DFT results

Ag₂CdSiTe₄ [I4̄2m] by PBEsol => mean atomic volume 31 Å³/atom
SrAuSn [P4/nmm] by HISS => mean atomic volume 28 Å³/atom [experiment: SrAuSn (Pnma): volume 25.91 Å³/atom (diffraction)]
SnZn₄Se₅ [Imm2], -0.5% biaxial strain in the (001) plane by PBEsol (remark: without LO-TO splitting) => highest optical phonon frequency at Γ 226 cm^-1
Ba₃MgO [Pm3̄m], +2% biaxial strain in the (001) plane by SevenNet-0 (machine-learned potential) => mean atomic volume 37 Å³/atom
AlGa₂B₂P₅ [Imm2] by LDA => mean atomic volume 16 Å³/atom
CsKBrI [R3m], +2% uniaxial strain along [0001] by PBEsol => energy relative to the unstrained structure 0.558 meV/atom, longitudinal stress in uniaxial tension (+) or compression (−) 0.206 GPa
TaPd₂ [Immm], +3.6% biaxial strain in the (001) plane, other dimensions held by LDA => average Fermi velocity 5.021 10⁵ m/s, energy relative to the unstrained structure 61.58 meV/atom, mean in-plane stress σ∥ (positive = tensile) 16.90 GPa
NbMo2 [P4/mmm] by LDA (remark: doubtful) => DOS near EF (about ±0.2 eV) 0.508 states/eV per atom